First-principles data

Crystal & Symmetry & Functional & Result & experimental value \\
\hline
SbNbO4 & Pnna & r2SCAN & lowest optical phonon frequency at Γ (imaginary shown as negative) -39.51 cm^-1; ⟨ε∞⟩ 5.518; direction-averaged n(0) 2.349 & SbNbO4 (stibiocolumbite, Pna21): refractive index 2.3977 (at 589 nm, least principal value, natural mineral, may contain Ta) \\
C1 Nb1 & P-6m2 & MACE-MPA-0 (machine-learned potential) & volume 12 Å3/atom & C1 Nb1 (Fm-3m): volume 11.16 Å³/atom (diffraction) \\